B2 TiAu (Pm$\bar{3}$m, no. 221), at 7.5 GPa by DFT (PBEsol) → volume 16 Å^3/atom; vs expt.: TiAu (Pm-3m) at ambient pressure: volume = 17.23 Å³/atom (diffraction)
orthorhombic Fe1 N2 Zr4 (Cmcm, no. 63), ferromagnetic (001) sheets with alternating magnetization by DFT (PBEsol) → volume 15 Å^3/atom